| Crystal | Symmetry | System | expt. | Theory | Remark | Result |
|---|---|---|---|---|---|---|
| TaNbN$_2$ | Imm2 | - | - | PET-OMat-S (machine-learned potential) | - | heat of formation -1.12 eV per atom |
| K$_4$Ag$_2$SbBi | Amm2 | - | - | DFT-PBE | - | heat of formation -0.38 eV per atom |
| Li$_3$AlGa$_2$O$_6$ | C2/m | - | - | revPBE | - | Voigt–Reuss–Hill shear modulus 73.67 GPa; VRH-averaged elastic modulus E 184.1 GPa; highest phonon frequency at q = 0 for the cell used in the calculation 583.5 cm⁻¹; mixing energy relative to LiAlO$_2$ and LiGaO$_2$ in the R$\bar{3}$m structure 7.167 meV atom⁻¹; Voigt-Reuss-Hill Poisson ratio ν$_{VRH}$ 0.249; longitudinal sound velocity v$_l$ (polycrystalline) 7.160 km/s |
| InGaAlSb$_3$ | P3m1 | - | - | DFT-PBE | doubtful | C44 21.82 GPa; Voigt-Reuss-Hill Poisson ratio ν$_{VRH}$ 0.278; empirical-model Hv 3.361 GPa; longitudinal sound velocity v$_l$ (polycrystalline) 3.824 km/s; S-wave velocity of the polycrystalline material 2.119 km/s; Debye temperature Θ$_D$ from the average sound velocity 220.9 K |
| 2H-SnS$_2$ | P$\bar{3}$m1 | atomically thin sheet, 4-layer stack | SnS2 (P-3m1): electron affinity 4.24 eV | optB88-vdW | - | conduction band minimum below the vacuum level 5.39 eV |
| Cd$_4$Mg$_3$ZnTe$_8$ | I$\bar{4}$m2 | - | - | PBE+rVV10L | doubtful: it includes the strain energy of another functional's geometry | mixing energy relative to CdZnTe$_2$ and CdMgTe$_2$ in the P$\bar{4}$m2 structure 2.874 meV atom⁻¹ |
| Zn$_2$GaAl$_3$O$_8$ | R$\bar{3}$m | neutral zinc vacancy (V$_{Zn}$), 28 atoms per supercell, pure elements as reference | - | DFT-PBEsol | - | E$_f$ 6.50 eV |
| Na4MgTe2Cl2 | I4/mmm | (100) surface, 5.9 Å film | - | DFT-PBE | - | surface formation energy 0.09 J m-2 |
| InTaO$_4$ | Cmcm | - | - | revPBE | - | heat of formation -2.20 eV per atom |
| Sr$_2$TiNbO$_6$ | P4/mmm | neutral oxygen vacancy (V$_{O}$) (next to 1 Nb and 1 Ti), supercell size: 30 atoms | - | DFT-PBE | - | electronic DOS in a window of about ±0.4 eV centered on the Fermi energy 0.304 states/eV per atom |
| (010)-oriented Ga$_2$AlSb$_3$ surface | Imm2 | film thickness 6.5 Å | - | RPBE | - | work function 4.52 eV |
| (11$\bar{2}$0)-oriented CdMnTe$_2$ surface | P3m1 | film thickness 9.0 Å | - | DFT-PBEsol | not the ground state | largest atomic spin magnetic moment 4.286 μB |
| (0001)-oriented ilmenite ZnSnO$_3$ surface | - | film thickness 9.4 Å | - | DFT-PBEsol | - | mean nearest-neighbor separation 1.974 angstrom; film thickness (nucleus to nucleus) 7.244 angstrom; min. internuclear distance 1.884 angstrom |
| LaNiSi | I41md | (110) surface, 4.4 Å film | - | DFT (LDA) | - | electronic DOS in a window of about ±0.2 eV centered on the Fermi energy 0.877 states/eV per atom |
| YScTa$_2$O$_8$ | P2 | - | - | DFT-PBEsol | - | heat of formation -3.30 eV per atom |
| Co3NiSi8 | Cmmm | neutral H interstitial, 24-atom cell, from the pure elements | - | DFT (LDA) | - | E$_f$ 0.70 eV |
| SbI$_3$Cl$_8$ | P$\bar{1}$ | - | - | r²SCAN+D3(BJ)-ATM | - | calculated max. energy gap near E$_F$ 1.421 eV; calculated electronic gap between occupied and empty levels 1.421 eV |
| (110)-oriented Fe$_3$Co$_2$Al surface | P4/mmm | film thickness 7.9 Å | - | DFT-r2SCAN | - | electronic DOS in a window of about ±0.2 eV centered on the Fermi energy 0.651 states/eV per atom; spin polarisation of the electronic states near the Fermi level -59.40 %; largest atomic spin magnetic moment 3.094 μB |
| CrGaO3 | R3c | - | - | DFT-r2SCAN | - | largest atomic spin magnetic moment 2.900 μB |
| InGa$_2$Al$_3$N$_6$ | Cm | neutral gallium vacancy (V$_{Ga}$) (site 2 of 2), supercell size: 36 atoms | - | PBE+D3(BJ) | - | total magnetization of the cell 3 μB; largest atomic spin magnetic moment 0.476 μB |
| InAlP2 | P3m1 | (11-20) surface, 8.0 Å film | Al0.5In0.5P (alloy, F-43m): smallest direct gap 2.61 eV (film, 6e+17 carriers per cm³, p-type cladding layer in laser structure, photoreflectance) | DFT-PBE | - | calculated energy gap 1.76 eV |
| Te$_6$O$_{11}$Br$_2$ | Cmcm | - | - | r²SCAN+rVV10 | - | calculated max. energy gap near E$_F$ 3.082 eV; calculated electronic gap between occupied and empty levels 3.082 eV |
| LiNH2O3 | P21/c | sheet, 2 layers | - | rev-vdW-DF2 | doubtful | harmonic average of the effective mass of holes over crystal directions 3.822 m0 |
| alpha-MoO3 | Pnma | - | MoO3 (orthorhombic alpha-MoO3, Pnma): smallest direct gap 3.2 eV (nanostructure, diffuse reflectance spectroscopy) | DFT (LDA) | - | calculated minimum direct energy gap 2.398 eV |